Computed values

Crystal; Space group; Case; Theory; Remark; Result; measured
AgCuO; P4322; on the lattice of InCuO; r2SCAN; -; "mean distance to the nearest neighbour 2.004 Å; mean distance from the Ag site to its 2 nearest neighbours 2.277 Å"; -
Na6SbBi; P-6m2; -; PBE+D3(BJ); without LO-TO splitting; highest zone-center phonon 212 cm⁻¹; -
α-SnSe; Pnma; -; GLLB-SC; -; electron effective mass 0.17 electron masses; -
ordered In0.5Al0.5As0.5Sb0.5; R3m; on the lattice of InGaAsSb; PBE; doubtful; "elastic constant C44 22.40 GPa; Poisson's ratio (Hill average) 0.277; longitudinal speed of sound in a polycrystal 4.188 km/s; transverse speed of sound in a polycrystal 2.326 km/s; elastic Debye temperature 248.7 K"; -
H12CuSnN2O6; P-1; -3% biaxial strain in the (100) plane; MS2; -; "hole mass (harmonic mean over directions) 2.334 m_e; largest spin moment on one atom 0.690 μB"; -
Sr2BiTaO6; Pmm2; -; rev-vdW-DF2; -; formation energy -2.61 eV per atom; -
rock salt ZrN; -; -; TPSS; doubtful; mean Fermi velocity 10.20 10⁵ m/s; -
MgCd2Se2Te; P3m1; -; LDA; -; electron effective mass 0.06 electron masses; -
LuLiH2F2; R3m; -; PBE+D3(BJ); -; formation energy -2.00 eV per atom; -
SnSi11; R3; on the lattice of GeSi11; PBEsol; -; calculated band gap 0.16 eV; -
HfTaNb2N4; P-6m2; P-6m2 order with 20% unlike pairs; PBEsol; doubtful: it includes the strain energy of another functional's geometry; formation energy -1.68 eV per atom; -
Hf3ZrO8; P-4m2; +1.5% uniaxial strain along [100]; PBE; -; "lattice constant c 10.47 Å; density 9.194 g/cm³; mean distance to the nearest neighbour 2.067 Å; shortest distance from Zr to its first shell of neighbours 2.066 Å; longest distance from Zr to its first shell of neighbours 2.090 Å; mean transverse strain -0.495 %"; -
CoNi4Si10; C2/m; +1% biaxial strain in the (001) plane; PBE; -; "density of states within about 0.4 eV of the Fermi level 0.218 states/eV per atom; energy relative to the unstrained cell 1.662 meV/atom; mean in-plane stress, positive in tension 2.078 GPa"; -
Co3NiSi8; Cmmm; +3% uniaxial strain along [100]; GFN1-xTB (tight binding); -; volume 14.0 Å³ per atom; -
ordered Sn0.375Ge0.625; P3m1; at 1 GPa; PBE; -; lowest optical phonon at the zone centre (negative if imaginary) 29.29 cm⁻¹; -
Ba2FeWO6; Fm-3m; -; PBE; -; magnetic moment 0.40 μB per atom; -
In6P5As; Pmm2; -; PET-OMat-S (machine-learned potential); -; formation energy -0.23 eV per atom; -
InBSb2; P3m1; -; r2SCAN; -; formation energy 0.37 eV per atom; -
Ga5AlAs6; Cm; +1.6% uniaxial strain along [001]; LDA; -; calculated smallest direct gap 0.256 eV; -
FeCo3Pt2; P3m1; -; EAM (force field); -; lowest optical phonon at the zone centre (negative if imaginary) 23.50 cm⁻¹; -
B1 HfN; -; -; LDA; -; volume 11.1 Å³ per atom; volume = 11.53 Å³/atom (diffraction)
Cd5SeTe4; Imm2; -; LDA; -; hole mass (harmonic mean over directions) 0.142 m_e; -
Ba2Hf7S16; R-3; -; r2SCAN; doubtful: it includes the strain energy of another functional's geometry; formation energy -1.86 eV per atom; -
Sr4In2PN; Amm2; +2% uniaxial strain along [100]; r2SCAN; -; calculated band gap 0.00 eV; -
CaLaNi2O6; Fm-3m; -; PBE+U; -; magnetic moment 0.10 μB per atom; -
CsSnCl2Br perovskite; P4/mmm; -; PET-OMAD-S (machine-learned potential); -; volume 35.0 Å³ per atom; -
ordered SnS0.25Se0.5Te0.25; Pm; -; LAK; doubtful; electron effective mass 0.25 electron masses; -
NiAs-type NiTe; P63/mmc; -3% uniaxial strain along [0001], other dimensions held; PBEsol; -; "mean distance to the nearest neighbour 2.564 Å; shortest distance from Te to its first shell of neighbours 2.615 Å; longest distance from Te to its first shell of neighbours 2.615 Å"; -
Ti2WGe6; C222; +1.5% biaxial strain in the (001) plane; r2SCAN; -; volume 15.8 Å³ per atom; -
RhNiAl2; P4/mmm; -; SevenNet-0 (machine-learned potential); -; "elastic constant C44 54.31 GPa; Poisson's ratio (Hill average) 0.409"; -
LuAu2In; Fm-3m; -; PBE; -; volume 20.8 Å³ per atom; volume = 19.84 Å³/atom (diffraction)
ordered In0.25Ga0.25Al0.5P; Pm; -; optB88-vdW; -; hole mass (harmonic mean over directions) 0.347 m_e; -